{"formula": "MoMn₅", "sg": "C2/m, No. 12", "xc": "vdW-DF-cx", "net magnetization [μB/atom]": 0.78}
{"formula": "La₂MgO₂", "sg": "I4/mmm, No. 139", "xc": "PBEsol", "bulk modulus B [GPa]": 43}
{"formula": "Ni3In", "sg": "P63/mmc", "case": "+1.5% biaxial strain in the (11-20) plane", "xc": "PBEsol", "mean atomic volume [Å3/atom]": 12.7}
{"formula": "Ga2Se2Te", "sg": "I41md", "case": "-4.5% biaxial strain in the (110) plane", "experimental value": "unstrained Ga2Se2Te (I41md): a = 7.261, c = 10.72 Å (diffraction)", "xc": "HSE06", "cell length a [Å]": 7.323, "cell length c [Å]": 10.41, "theoretical density [g/cm³]": 5.072, "⟨dNN⟩ [Å]": 2.435, "minimum first-shell coordination distance d_min of Se [Å]": 2.403, "distance from Se to its farthest first-shell neighbor [Å]": 2.473}
{"formula": "InCdGaF₆", "sg": "P312, No. 149", "case": "(0001) plane strained biaxially by +1.2%", "xc": "PBE0+SOC", "calculated Eg [eV]": 4.34}
{"formula": "Cs₂GeF₂Cl₄", "sg": "I4/mmm, No. 139", "xc": "r2SCAN+D3(BJ)-ATM", "remark": "without LO-TO splitting", "highest optical phonon frequency at Γ [cm-1]": 589}
{"formula": "MgZn₇S₄O₄", "sg": "Cm, No. 8", "xc": "r2SCAN", "average nearest-neighbor distance around O (CN = 4) [Å]": 2.009, "average nearest-neighbor distance around S (CN = 4) [Å]": 2.325}
{"formula": "ZnIn₂SnP₄", "sg": "I-42m, No. 121", "xc": "r2SCAN", "formation energy from the elements [eV per atom]": -0.32}
{"formula": "Lu₄CS₂", "sg": "Cmmm, No. 65", "xc": "optB88-vdW", "formation energy from the elements [eV per atom]": -1.44}
{"formula": "Mg₂SeTe", "sg": "I-42d, No. 122", "xc": "PBE0-1/3+SOC", "calculated lowest direct bandgap [eV]": 4.202}
{"formula": "Ru2Al2Ge", "sg": "P-3m1", "case": "on the lattice of Co2Al2Ge", "xc": "PBEsol", "DOS within ~0.2 eV of EF [states/eV per atom]": 0.444}
{"formula": "HfMo₅Ga₂", "sg": "P-4m2, No. 115", "xc": "PET-OMat-S (machine-learned potential)", "lowest zone-center optical phonon frequency (negative if imaginary) [cm-1]": 110.8}
{"formula": "Cu₃AsTe₄", "sg": "I-42m, No. 121", "case": "+1% strain applied along the [100] axis", "xc": "LDA", "DOS within ~0.2 eV of EF [states/eV per atom]": 0.444}
{"formula": "NiAu₂Zn", "sg": "Fm-3m, No. 225", "xc": "optB88-vdW", "DOS within ~0.2 eV of EF [states/eV per atom]": 0.485, "mean Fermi velocity ⟨vF⟩ [10⁵ m/s]": 7.350}
{"formula": "Al₂PAs", "sg": "P3m1, No. 156", "case": "+3% strain applied along the [0001] axis", "xc": "r2SCAN", "cell length a [Å]": 3.912, "cell length c [Å]": 6.660, "theoretical density [g/cm³]": 3.008, "⟨dNN⟩ [Å]": 2.415, "minimum first-shell coordination distance d_min of P [Å]": 2.400, "distance from P to its farthest first-shell neighbor [Å]": 2.421}
{"formula": "Cd4Zn2Se3STe2", "sg": "C2", "xc": "GLLB-SC", "calculated Eg [eV]": 1.16}
{"formula": "BaSrPdZn", "sg": "R3m, No. 160", "xc": "r2SCAN", "remark": "doubtful", "mean Fermi velocity ⟨vF⟩ [10⁵ m/s]": 3.360, "ρ0 × λ (∥ c) [10⁻¹⁶ Ω m²]": 31.65}
{"formula": "MgMoTeO₆ (magnesium telluromolybdate)", "sg": "P312, No. 149", "xc": "HSE06", "remark": "without LO-TO splitting", "highest optical phonon frequency at Γ [cm-1]": 739}
{"formula": "MgCd₂ZnTe₄", "sg": "R3m, No. 160", "xc": "r2SCAN+rVV10+SOC", "mean atomic volume [Å3/atom]": 32.7}
{"formula": "Sr₂CaLaIr", "sg": "P4/mmm, No. 123", "xc": "BLYP", "formation energy from the elements [eV per atom]": -0.35}
{"formula": "MgNaAgSnS₄", "sg": "I-4, No. 82", "case": "+2.4% strain applied along the [001] axis", "xc": "r2SCAN", "mean transverse normal strain [%]": -0.982}
{"formula": "NaLiCdSnTe4", "sg": "I-4", "xc": "PET-MAD-S 1.6+D3(BJ) (machine-learned potential)", "Hill shear modulus [GPa]": 7.42, "VRH Young's modulus [GPa]": 20.26, "C11 [GPa]": 35.53, "C12 [GPa]": 21.94, "C13 [GPa]": 22.73, "C33 [GPa]": 25.34}
{"formula": "InTe (indium monotelluride)", "sg": "R-3m, No. 166", "experimental value": "InTe (I4/mcm): formation enthalpy -71.2 kJ/mol (298.15 K, direct synthesis in a calorimetric bomb)", "xc": "PET-OMat-S+D3(BJ) (machine-learned potential)", "formation energy from the elements [eV per atom]": -0.29}
{"formula": "Ba₅Se₄Te", "sg": "I4/m, No. 87", "xc": "r2SCAN", "directionally averaged hole effective mass (harmonic mean) [m₀]": 0.519}
{"formula": "TaV₃Ga₂C₂", "sg": "P3m1, No. 156", "xc": "MACE-MPA-0 (machine-learned potential)", "remark": "without LO-TO splitting", "highest optical phonon frequency at Γ [cm-1]": 552}
{"formula": "H₂InBr₅", "sg": "P1, No. 1", "xc": "HSE06+D3(BJ)", "bulk modulus B [GPa]": 7}
{"formula": "Al2BPAs2", "sg": "P3m1", "xc": "PET-MAD-S 1.6 (machine-learned potential)", "Hill shear modulus [GPa]": 51.77, "VRH Young's modulus [GPa]": 128.5, "C11 [GPa]": 141.4, "C12 [GPa]": 45.27, "C13 [GPa]": 42.74, "C33 [GPa]": 209.6}
{"formula": "Au₂HgGeTe₄", "sg": "I-42m, No. 121", "xc": "SevenNet-0 (machine-learned potential)", "Hill shear modulus [GPa]": 6.50, "VRH Young's modulus [GPa]": 18.59, "C11 [GPa]": 50.62, "C12 [GPa]": 41.86, "C13 [GPa]": 41.52, "C33 [GPa]": 49.58}
{"formula": "tetragonal yttrium niobate", "sg": "I4₁/a, No. 88", "experimental value": "YNbO4 (monoclinic fergusonite, C2/c): band gap 4.55 eV (powder, UV-vis diffuse reflectance)", "xc": "HSE12s", "calculated Eg [eV]": 5.70}
{"formula": "Co₃Si", "sg": "Pm-3m, No. 221", "case": "(111) plane strained biaxially by +0.75%", "xc": "TPSS", "DOS within ~0.2 eV of EF [states/eV per atom]": 1.360, "mean Fermi velocity ⟨vF⟩ [10⁵ m/s]": 1.683, "spin polarization near the Fermi level [%]": -73.73, "maximum local spin moment [Bohr magnetons]": 1.076}
{"formula": "V₂Co", "sg": "I4/mcm, No. 140", "xc": "HSE06", "DOS within ~0.4 eV of EF [states/eV per atom]": 0.708}
{"formula": "AgSnCl₃", "sg": "P1, No. 1", "xc": "SevenNet-l3i5+D3(BJ) (machine-learned potential)", "remark": "without LO-TO splitting", "highest optical phonon frequency at Γ [cm-1]": 234}